YFe4Ge2 (P42/mnm): theory against experiment

### Lattice constant a
| source | value | notes |
|---|---|---|
| DFT (PBEsol) | 7.13 Å | calculated |
| experiment | 7.315 Å | polycrystal, 293 K, neutron powder diffraction |

### Lattice constant c
| source | value | notes |
|---|---|---|
| DFT (PBEsol) | 3.741 Å | calculated |
| experiment | 3.867 Å | polycrystal, 293 K, neutron powder diffraction |